DFT results

Formula; Symmetry; System; Functional; Result; experiment
PbZr3O4F6; Fm-3m; -0.75% biaxial strain in the (001) plane; DFT (PBEsol); volume per atom 11.5 Å^3/atom; -
LiScO2; P63/mmc; -; vdW-DF-C09; volume per atom 12.5 Å^3/atom; -
barium titanium lead oxide Ba3Ti2PbO9; Cmmm, No. 65; -; WC; hole effective mass (harmonic mean over directions) 1.330 mₑ; -
Sn3Si5; C2/c; -; DFT (PBE); volume per atom 25.7 Å^3/atom; -
Hf2SiN4; Cc, No. 9; -; DFT (PBE); calculated min. direct gap 2.474 eV; -
antimony sulfide; R-3m, No. 166; -; DFT-LDA; lowest optical phonon frequency at Γ (imaginary shown as negative) 60.92 cm-1; -
lithium iron copper oxide Li2FeCuO4; I-4m2, No. 119; -; PBE+U; "density of states N(E) averaged over approximately EF ± 0.2 eV 0.179 states/eV per atom; near-EF spin polarization 56.85 %; largest atomic spin magnetic moment 3.875 Bohr magnetons"; -
InHF2; P4/mmm; +3% biaxial strain in the (001) plane; PET-OMAD-S (machine-learned potential); "ΔE vs. the undeformed cell 21.11 meV atom⁻¹; average in-plane stress (tensile positive) 6.377 GPa"; -
ScBN2; Pna21; at 5 GPa; r2SCAN meta-GGA; "calculated density 3.890 g/cm^3; average nearest-neighbor distance ⟨dNN⟩ 1.683 angstrom; smallest separation between any scandium atom and another atom 2.022 angstrom"; -
chalcopyrite cadmium silicon arsenide; I-42d, No. 122; -; r2SCAN meta-GGA; volume per atom 24.0 Å^3/atom; -
GaAl3P2As2; Pm, No. 6; +1.6% [001] uniaxial strain; PBEsol+SOC; hole effective mass (harmonic mean over directions) 0.246 mₑ; -
CsCl-type cesium auride; Pm-3m, No. 221; -; DFT (PBEsol); volume per atom 36.3 Å^3/atom; volume 38.71 Å³/atom (diffraction)
indium gallium aluminum phosphide In2GaAl3P6; Cm, No. 8; -1% [010] uniaxial strain; HSE06@PBE; calculated band gap 2.02 eV; -
SnSi4C; Cm, No. 8; (010) biaxial strain, ε = -1.5%; DFT (PBE); "a 10.16 angstrom; b 3.750 angstrom; unit-cell edge length c 12.33 angstrom; calculated density 3.435 g/cm^3; average nearest-neighbor distance ⟨dNN⟩ 2.127 angstrom; shortest Si–neighbor distance in the first coordination shell 1.863 angstrom"; -
InScO3; R3m; -; WC; hole effective mass (harmonic mean over directions) 0.688 mₑ; -
Sr-Hg compound SrHg; Pm-3m, No. 221; -; DFT (PBEsol); "calculated density 7.854 g/cm^3; a 3.935 angstrom"; a = 3.93 Å (CsCl type)